According to r2SCAN+D3(BJ), Zr on the Hf site (6-fold site) in trigonal Hf2S2SeTe (P3m1, trigonal) (sublattice concentration 1/8) has a lattice constant a of 3.741 Å, a lattice constant c of 12.43 Å, a mean distance from the doped site to its 6 nearest neighbours of 2.637 Å and a change in volume per atom of 0.085 %. According to DFT-LDA, W on the vanadium site in tetragonal rutile VO2 (with 25% tungsten) has a lattice constant a of 4.622 Å, a lattice constant c of 2.733 Å, a mean distance from the doped site to its 6 nearest neighbours of 1.949 Å and a change in volume per atom of 4.298 %. According to DFT-LDA, tetragonal YAg2 (I4/mmm, tetragonal) has a lattice constant a of 3.629 Å and a lattice constant c of 9.009 Å. As measured, YAg2 (I4/mmm) has a = 3.701, c = 9.201 Å (MoSi2 type). At the r2SCAN meta-GGA level, Ga on the Si site in trigonal Zn3Si2GeN6 (P31m, trigonal) (sublattice concentration 1/6) shows a lattice constant a of 5.363 Å, a lattice constant c of 5.258 Å, a mean distance from the doped site to its 4 nearest neighbours of 1.977 Å and a change in volume per atom of 0.860 %. At the r2SCAN meta-GGA level, Zr on the Ti site (3-fold site) in Ti3C2Ge MAX phase (with 16.7% zirconium) shows a lattice constant a of 3.137 Å, a lattice constant c of 18.05 Å, a mean distance from the doped site to its 3 nearest neighbours of 2.223 Å and a change in volume per atom of 4.218 %. At the PBE+D3(BJ) level, trigonal Pt3S2Se4 (P-3m1, trigonal) shows a lattice constant a of 3.705 Å and a lattice constant c of 14.34 Å. According to DFT (PBE), monoclinic Ga3Al2P3As2 (Cm, monoclinic) has a lattice constant a of 13.12 Å, a lattice constant b of 3.959 Å, a lattice constant c of 9.697 Å and a β of the conventional cell of 119.5 °. According to r2SCAN meta-GGA, Mg2CdZn2O5 (Cm) has a lattice constant a of 10.92 Å, a lattice constant b of 3.288 Å, a lattice constant c of 8.108 Å and a β of the conventional cell of 119.9 °. According to DFT (PBEsol), a slab cut parallel to the (001) plane of Al2Si2O7 (approximately 9 Å thick, indexed in the unit cell of the ordered structure) has a lattice constant a of 5.173 Å, a lattice constant b of 5.173 Å, a mean distance to the nearest neighbour of 1.643 Å and a height between the outermost atoms of 7.205 Å. According to DFT (PBEsol), pyrochlore Y2Mn2O7 has a lattice constant a of 9.856 Å. Experimentally, it has a = 9.896 Å (powder, X-ray diffraction). According to DFT (PBE), orthorhombic TiSi (Cmmm, orthorhombic) has a lattice constant a of 3.636 Å, a lattice constant b of 4.219 Å and a lattice constant c of 3.812 Å. At the DFT (PBEsol) level, ScInN2 (P2/m) shows a lattice constant a of 5.551 Å, a lattice constant b of 3.240 Å, a lattice constant c of 7.929 Å, a density of 6.561 g/cm³, a mean distance to the nearest neighbour of 2.255 Å and a β of the conventional cell of 90.78 °. At the DFT (PBE) level, trigonal Ni2In3 (P-3m1, trigonal) shows a lattice constant a of 4.432 Å and a lattice constant c of 5.369 Å. When Ni2In3 (P-3m1) is measured, a = 4.39 Å (experimental value quoted from a crystallographic compilation). According to r2SCAN+D3(BJ), monoclinic HfPtS2Se2 (Pm, monoclinic) has a lattice constant a of 5.959 Å, a lattice constant b of 3.651 Å and a lattice constant c of 6.015 Å. According to PBE+D3(BJ), P on the Se site in orthorhombic Sn2S3Se (Pmc2_1, orthorhombic) (sublattice concentration 1/4) has a lattice constant a of 3.696 Å, a lattice constant b of 6.459 Å, a lattice constant c of 11.52 Å, a mean distance from the doped site to its 3 nearest neighbours of 2.602 Å and a change in volume per atom of -2.252 %. At the rev-vdW-DF2 level, hexagonal BN (P-6m2, hexagonal) shows a lattice constant a of 2.512 Å, a lattice constant c of 6.518 Å, a density of 2.313 g/cm³, a mean distance to the nearest neighbour of 1.450 Å and a mean spacing of the layers of 3.259 Å. In experiments on BN (P-6m2), a = 2.504, c = 6.674 Å (α-BN, graphite type). In experiments on BN (phase not stated), the density is 2.3 g/cm³ (pyrolytic). According to DFT (PBE), Ge substituting for Si (10-fold site) in RuPdSi4 (R-3m) (1 in 16) has a lattice constant a of 4.062 Å, a lattice constant c of 19.96 Å, a mean distance from the doped site to its 10 nearest neighbours of 2.732 Å and a change in volume per atom of 0.983 %. According to DFT (PBEsol), 6R-CaSi2 (R-3m) has a lattice constant a of 3.853 Å and a lattice constant c of 29.84 Å. When it is measured, a = 3.855, c = 30.6 Å (C12). According to DFT (PBEsol), Ga on the Zn site (site 4 of 4) in monoclinic BeZn4SeTe4 (Cm, monoclinic) (sublattice concentration 1/12) has a lattice constant a of 7.257 Å, a lattice constant b of 4.187 Å, a lattice constant c of 17.28 Å, a mean distance from the doped site to its 4 nearest neighbours of 2.694 Å and a change in volume per atom of 1.312 %. At the DFT (PBE) level, monoclinic Sb4Se3Te3 (C2/m, monoclinic) shows a lattice constant a of 21.15 Å, a lattice constant b of 4.200 Å, a lattice constant c of 7.234 Å, a density of 5.747 g/cm³, a mean distance to the nearest neighbour of 2.899 Å and a β of the conventional cell of 95.43 °. According to DFT (PBEsol), orthorhombic YIn3N4 (Pmmm, orthorhombic) has a lattice constant a of 3.337 Å, a lattice constant b of 4.751 Å and a lattice constant c of 6.574 Å. According to DFT (PBEsol), Ga substituting for Zn (site 2 of 2) in Mg2Zn2S3Se (Cm) (under +1.6% of biaxial strain in the (10-10) plane (on the ordered crystal's own axes), 25% Ga) has a lattice constant a of 6.841 Å, a lattice constant b of 3.984 Å, a lattice constant c of 13.16 Å, a mean distance from the doped site to its 4 nearest neighbours of 2.454 Å and a change in volume per atom of 1.996 %. According to PBE+D3(BJ), S substituting for Se (site 2 of 3) in Hf2ZrSe6 (P-3m1) (1 in 24) has a lattice constant a of 3.727 Å, a lattice constant c of 18.14 Å, a mean distance from the doped site to its 3 nearest neighbours of 2.553 Å and a change in volume per atom of -0.394 %. According to DFT (PBE), orthorhombic In2Ga2PAs3 (Pmm2, orthorhombic) has a lattice constant a of 4.160 Å, a lattice constant b of 4.175 Å, a lattice constant c of 11.89 Å, a density of 5.025 g/cm³, a mean distance to the nearest neighbour of 2.520 Å and a mean distance from As to its 4 nearest neighbours of 2.577 Å. At the DFT (PBEsol) level, Si on the Ga site (site 2 of 3) in monoclinic Ga3AsP2 (P2_1, monoclinic) (sublattice concentration 1/12) shows a lattice constant a of 3.953 Å, a lattice constant b of 6.339 Å, a lattice constant c of 10.15 Å, a mean distance from the doped site to its 4 nearest neighbours of 2.315 Å and a change in volume per atom of -0.473 %. At the DFT (PBEsol) level, monoclinic ScYO3 (C2/m, monoclinic) shows a lattice constant a of 12.04 Å, a lattice constant b of 3.277 Å, a lattice constant c of 6.989 Å, a density of 4.537 g/cm³, a mean distance to the nearest neighbour of 2.083 Å and a β of the conventional cell of 105.1 °. In experiments on ScYO3 (perovskite, Pnma), the density is 4.931 g/cm³ (from unit-cell volume). According to r2SCAN meta-GGA, Hf on the Sc site in B2 ScAl (Pm-3m, cubic) (sublattice concentration 1/16) has a lattice constant a of 3.368 Å, a mean distance from the doped site to its 8 nearest neighbours of 2.910 Å and a change in volume per atom of -0.334 %. According to r2SCAN meta-GGA, Ga on the Al site in cubic RuCuAl (F-43m, cubic) (sublattice concentration 1/8) has a lattice constant a of 5.629 Å, a mean distance from the doped site to its 4 nearest neighbours of 2.432 Å and a change in volume per atom of -0.013 %. At the DFT (PBE) level, substitutional N in cubic diamond (C) (sublattice concentration 1/54) shows a lattice constant a of 3.578 Å, a mean distance from the doped site to its 4 nearest neighbours of 1.605 Å and a change in volume per atom of 0.379 %. At the r2SCAN meta-GGA level, antiperovskite La3InN shows a lattice constant a of 5.138 Å. Experimentally, La3InN (Pm-3m) has a = 5.11 Å (experimental value quoted from Zhao et al.). At the r2SCAN meta-GGA level, As substituting for Ge (next to 2 Si and 2 Sn) in SnSi3Ge4 (Pmm2) (12.5% As) shows a lattice constant a of 3.980 Å, a lattice constant b of 8.225 Å, a lattice constant c of 5.627 Å, a mean distance from the doped site to its 4 nearest neighbours of 2.558 Å and a change in volume per atom of 0.416 %. According to DFT (PBE), Sn on the Ga site (next to 1 As and 3 P) in trigonal Ga3PAsSb (P3m1, trigonal) (sublattice concentration 1/12) has a lattice constant a of 4.178 Å, a lattice constant c of 10.14 Å, a mean distance from the doped site to its 4 nearest neighbours of 2.647 Å and a change in volume per atom of 3.014 %.